Simulation summary

MnSi (P6_3/mmc, #194) (initial structure: wurtzite) was studied in optB88-vdW, where its magnetic moment equals 0.95 μB/atom. When MnSi (cubic B20, P213) is measured, the saturation moment per atom is 0.2 μB (single crystal, SQUID magnetometry).
Within r2SCAN, As3Fe2O12V (Cmm2, #35) is found to have a magnetic moment of 0.11 μB/atom.
antiperovskite CGaMn3 (AFM stacking of FM (111) layers) was studied in PBE, where its magnetic moment equals 0.00 μB/atom. Measurements on CGaMn3 (Pm-3m) find a saturation moment per atom of 0.6622 μB (powder, in a saturating field, 4.2 K, high-field magnetisation).
FeLa2LiO6 (R-3, #148) (+2.4% (0001) biaxial strain) was studied in PBEsol, where its magnetic moment equals 0.30 μB/atom.
Within PBEsol, face-centered cubic Co is found to have a magnetic moment of 1.58 μB/atom. When it is measured, the saturation moment per atom is 1.7 μB (close-packed cubic).
Within PW91, CuFe (R-3m, #166) is found to have a magnetic moment of 1.16 μB/atom. Experiment gives CuFe (alloy, Fm-3m) a saturation moment per atom of 1.162 μB (0 K, saturation magnetization).
Within WC, CoFe3 (P4/mmm) is found to have a magnetic moment of 2.24 μB/atom. In the lab, Fe0.75Co0.25 (alloy, Im-3m) shows a saturation moment per atom of 2.45 μB (magnetization).
VSn2S3Se3 (P3m1) (-3% biaxial strain in the (0001) plane, other dimensions held) was studied in PBE+D3(BJ), where its magnetic moment equals 0.11 μB/atom.
Within LDA, L10 FePt is found to have a magnetic moment of 1.63 μB/atom. As measured, it has a net moment of 1.7 μB/atom.
Within PBEsol, Fe3Ni2 (P4/mmm) is found to have a magnetic moment of 1.69 μB/atom. When Fe0.6Ni0.4 (alloy, Fm-3m) is measured, the saturation moment per atom is 1.78 μB (magnetisation).
Co3LuP2 (P6/mmm, #191) was studied in LDA, where its magnetic moment equals 0.00 μB/atom.
Within PBE, NaO2Tm (I4_1/amd, #141) ((001)-plane biaxial strain: +3%, cell clamped out of plane) is found to have a magnetic moment of 0.50 μB/atom.